First-principles data

| crystal | space group | system | method | remark | result | measured |
|---|---|---|---|---|---|---|
| tetragonal LiAg2TaSe4 | I-4, #82 | - | r²SCAN | - | harmonic average of the effective mass of holes over crystal directions 0.873 m0 | - |
| FeN3O3Br | P63mc | - | HSE06+D3 | doubtful | harmonic average of the effective mass of holes over crystal directions 4.818 m0 | - |
| monoclinic C18H15NO2 | P21, #4 | at 1.5 GPa | r2SCAN+D4 | - | harmonic average of the effective mass of holes over crystal directions 4.736 m0 | - |
| cubic Cs2LiRhF6 | Fm-3m, #225 | - | SG4 | doubtful | harmonic average of the effective mass of holes over crystal directions 8.489 m0 | - |
| CsBiSSe | R3m | -0.8% biaxial strain in the (0001) plane | GGA-PBEsol | doubtful | harmonic average of the effective mass of holes over crystal directions 0.626 m0 | - |
| cubic Cs3SO4H | P-43m, #215 | +1% uniaxial strain along [111] | GGA-PBEsol | - | harmonic average of the effective mass of holes over crystal directions 0.505 m0; strain energy per atom 0.133 meV/atom; stress along the uniaxial loading direction (positive for tension) 0.278 GPa | - |
| cubic AgBC4N4 | P-43m, #215 | - | LDA | doubtful | harmonic average of the effective mass of holes over crystal directions 5.315 m0 | - |
| orthorhombic S8O | Pca21, #29 | at 6 GPa | r2SCAN+D3(BJ) | doubtful | harmonic average of the effective mass of holes over crystal directions 1.190 m0 | - |
| Pb2ZrO2Se2 | I4/mmm | +3% uniaxial strain along [110], other dimensions held | r2SCAN+SOC | - | harmonic average of the effective mass of holes over crystal directions 0.265 m0; strain energy per atom 12.41 meV/atom; stress along the uniaxial loading direction (positive for tension) 6.219 GPa | - |
| tetragonal CO2 | P42/mnm, #136 | at 1.5 GPa | optB88-vdW | doubtful | harmonic average of the effective mass of holes over crystal directions 2.308 m0 | - |
| C8H6S2 | P21/c | -1.5% uniaxial strain along [001] | r2SCAN+D3(BJ) | doubtful | harmonic average of the effective mass of holes over crystal directions 4.307 m0 | - |
| triclinic C9H5N | P-1, #2 | at 3 GPa | r2SCAN+D3(BJ) | doubtful | harmonic average of the effective mass of holes over crystal directions 2.500 m0 | - |
| trigonal SiSe2 | P-3m1, #164 | +0.75% biaxial strain in the (0001) plane | TASK | - | harmonic average of the effective mass of holes over crystal directions 0.397 m0 | - |
| orthorhombic K2SiAsP | Ima2, #46 | - | GGA-PBEsol | - | harmonic average of the effective mass of holes over crystal directions 0.839 m0 | - |
| KCN | R3m | - | r²SCAN | - | harmonic average of the effective mass of holes over crystal directions 3.520 m0 | - |
| rhombohedral LiOsBi2O6 | R3, #146 | - | r²SCAN | doubtful | harmonic average of the effective mass of holes over crystal directions 2.618 m0 | - |
| monoclinic Al3Ga3S6TeSe2 | Cm, #8 | +3% biaxial strain in the (001) plane, other dimensions held | TASK | - | harmonic average of the effective mass of holes over crystal directions 0.918 m0 | - |
| orthorhombic MgZn3O4 | Pmc21, #26 | +1.5% shear strain between [010] and [001] | r²SCAN | - | harmonic average of the effective mass of holes over crystal directions 0.877 m0; strain energy per atom 0.344 meV/atom; shear component of the stress tensor 0.625 GPa | - |
| wurtzite LiBr | P63mc | at 4.5 GPa | LDA | - | harmonic average of the effective mass of holes over crystal directions 0.827 m0 | - |
| rhombohedral Cu3NbS3Se | R3m, #160 | - | r²SCAN | - | harmonic average of the effective mass of holes over crystal directions 0.742 m0 | - |
| trigonal MgCdS2 | P3m1, #156 | +1% biaxial strain in the (10-10) plane | LDA | - | harmonic average of the effective mass of holes over crystal directions 0.489 m0; strain energy per atom 1.188 meV/atom; avg. in-plane stress (+ = tension) 0.829 GPa | - |
| monoclinic Ge2SnSSe5 | Cm, #8 | - | SCAN+rVV10 | doubtful | harmonic average of the effective mass of holes over crystal directions 0.404 m0 | - |
| InAlPAs | P3m1 | - | r²SCAN | - | harmonic average of the effective mass of holes over crystal directions 0.237 m0 | - |
| Mn3WO6 | R-3 | -1.5% uniaxial strain along [11-20], other dimensions held | r²SCAN | not the ground state; doubtful | harmonic average of the effective mass of holes over crystal directions 2.260 m0 | - |
| trigonal NaGeBiTe3 | P3m1, #156 | +2% uniaxial strain along [0001] | SCAN | - | harmonic average of the effective mass of holes over crystal directions 0.433 m0 | - |
| rhombohedral NaBrF2 | R-3m, #166 | - | LDA | - | harmonic average of the effective mass of holes over crystal directions 1.060 m0 | - |
| tetragonal KLiCrO4 | I-4, #82 | +1% biaxial strain in the (001) plane | HSE03 | doubtful | harmonic average of the effective mass of holes over crystal directions 5.948 m0 | - |
| rhombohedral SrTl2Se2O8 | R-3m, #166 | - | r²SCAN | doubtful | harmonic average of the effective mass of holes over crystal directions 2.386 m0 | - |
| chalcostibite CuSbS2 | Pnma, #62 | - | GGA-PBEsol | - | harmonic average of the effective mass of holes over crystal directions 2.348 m0 | - |
| Sr2BiTaO6 | C2/m | on the lattice of Ba2BiTaO6 | SCAN | - | harmonic average of the effective mass of holes over crystal directions 0.504 m0 | - |
| NaMg2AlSeS3 | Cm | -2% biaxial strain in the (010) plane | r²SCAN | doubtful | harmonic average of the effective mass of holes over crystal directions 1.731 m0 | - |
| hexagonal WSe2 | P-6m2, #187 | +1.8% shear strain between [11-20] and [1-100] | rev-vdW-DF2 | - | harmonic average of the effective mass of holes over crystal directions 1.000 m0; strain energy per atom 1.605 meV/atom; shear component of the stress tensor 1.342 GPa | WSe2 (1H monolayer, P63/mmc): hole mass 0.42 m_e (monolayer, doped, scanning SET compressibility) |